Calculated properties

r²SCAN+U gives the cobalt uranium oxide Co2UO6 [P-31m, trigonal] a computed smallest valence-to-conduction band separation at the same k-point of 1.42 eV. DFT-PBE gives YGaAl [P-6m2] a theoretical density of 4.96 g/cm^3, an energy above the convex hull of competing phases of 11 meV/atom, a cohesive energy of 4.01 eV/atom and a DOS at the Fermi level of 0.39 per eV per atom. DFT-PBE predicts that K2CuAlP2 [Ibam] has a theoretical density of 2.85 g/cm^3, an energy above the convex hull of competing phases of 34 meV/atom and a cohesive energy of 3.07 eV/atom. DFT-r2SCAN gives the Mg-Cu-Al compound Mg2Cu3Al [R-3m, rhombohedral] a magnetic moment of 0.00 Bohr magnetons per atom. HSE06+D3 gives α-ZrNCl [Pmmn, orthorhombic] an average volume per atom of 18.9 A^3/atom. Experiment gives ZrNCl (R-3m) a volume of 17.29 Å³/atom (diffraction). DFT-r2SCAN predicts that RbMn2AsO [I4mm, tetragonal] has a computed smallest valence-to-conduction band separation at the same k-point of 0.15 eV. r²SCAN+rVV10 predicts that Zr3Te2S4 [P3m1] has a magnetic moment of 0.00 Bohr magnetons per atom. DFT-HSE06 predicts that BaCuO2 [Cmcm] has a magnetic moment of 0.00 Bohr magnetons per atom. r²SCAN+rVV10 gives Ba10Tb6O15I8 [P2/m, monoclinic] a G of 14.6 GPa and a Young's modulus E of 36.8 GPa. DFT-r2SCAN predicts that the Ba-Au-Ga compound BaAu4Ga4 [I422, tetragonal] has a theoretical density of 9.79 g/cm^3, an energy above the convex hull of competing phases of 97 meV/atom, a cohesive energy of 3.37 eV/atom and a DOS at the Fermi level of 0.26 per eV per atom. DFT-r2SCAN gives PdTeI [P4_2/mmc, tetragonal] an average volume per atom of 30.4 A^3/atom. r²SCAN+U gives the titanium oxide Ti8O11 [Cm, monoclinic] a largest local moment of 0.95 μB, a J_s of 0.00 T and a magnitude of the spin polarisation P at the Fermi energy of 100 %. DFT-HSE06 gives RbCoGe2O6 [Cmcm] a computed smallest valence-to-conduction band separation at the same k-point of 5.01 eV. G₀W₀@r²SCAN predicts that delafossite LuAgO2 has a lowest direct r2SCAN+G0W0 bandgap of 4.67 eV and a G₀W₀/r²SCAN gap difference E_g(direct) − E_g(fundamental) of 0.71 eV. DFT-HSE06 predicts that NbSiSe2Br6 [P1, triclinic] has a computed smallest valence-to-conduction band separation at the same k-point of 1.92 eV. r²SCAN+rVV10 predicts that BaCuSi2O6 [P4/mmm] has a compression modulus of 95 GPa. DFT-r2SCAN gives IrPSe [P2_13, cubic] a theoretical density of 10.13 g/cm^3, an energy above the convex hull of competing phases of 18 meV/atom and a cohesive energy of 5.09 eV/atom. Experimentally, it has a density of 10.3 g/cm³ (pyrite type, 298 K, ordered, X-ray density). G₀W₀@r²SCAN gives Rb2AgVSe4 [Fddd] (start: r²SCAN) a lowest direct r2SCAN+G0W0 bandgap of 1.90 eV and a G₀W₀/r²SCAN gap difference E_g(direct) − E_g(fundamental) of 0.15 eV. DFT-PBEsol gives the cesium aluminum fluoride Cs2AlF5 [P4/mmm, tetragonal] an average volume per atom of 20.5 A^3/atom. In experiments on Cs2AlF5 (Pmn21), the volume is 19.29 Å³/atom (295 K, diffraction). DFT-r2SCAN gives half-Heusler LaPtBi [F-43m, cubic] an average volume per atom of 27.9 A^3/atom. DFT-r2SCAN predicts that the Lu-Ni-Al compound Lu12Ni5Al2 [Imm2, orthorhombic] has a theoretical density of 9.62 g/cm^3, an energy above the convex hull of competing phases of 60 meV/atom, a cohesive energy of 4.65 eV/atom and a DOS at the Fermi level of 0.60 per eV per atom. r²SCAN+rVV10 gives BeB2O4 [P2/c, monoclinic] an average volume per atom of 10.6 A^3/atom. r²SCAN+rVV10 gives AlSbSe2S [Pnma, orthorhombic] a formation energy from the elements of -0.67 eV/atom. r²SCAN+rVV10 predicts that NaBe2(BO3)Cl2 [R32, rhombohedral] has a computed bandgap energy of 6.16 eV. DFT-r2SCAN predicts that the lithium manganese silver arsenide LiMn2AgAs2 [P4_222, tetragonal] has a computed smallest valence-to-conduction band separation at the same k-point of 0.99 eV. DFT-HSE06 predicts that the lithium copper sulfide Li4Cu2S3 [Cmcm, orthorhombic] has a computed bandgap energy of 2.91 eV. DFT-PBEsol predicts that the cesium tantalum sulfide CsTaS3 [P2_12_12_1, orthorhombic] has an average volume per atom of 27.2 A^3/atom. r²SCAN+rVV10 predicts that RaBa2Br6 [I4/mmm] has an average volume per atom of 38.4 A^3/atom. DFT-PBE predicts that rock-salt SnSe has a formation energy from the elements of -0.43 eV/atom. In the lab, SnSe (Pnma) shows a formation enthalpy of -21.7 kcal/mol (298 K, hot-zone calorimetry). DFT-r2SCAN predicts that Ca2MnNi6 [Imm2] has a formation energy from the elements of -0.11 eV/atom. DFT-r2SCAN predicts that UIrSi [Pnma] has an average volume per atom of 18.1 A^3/atom. DFT-r2SCAN gives Be12C3N4 [R3, rhombohedral] a magnetic moment of 0.00 Bohr magnetons per atom.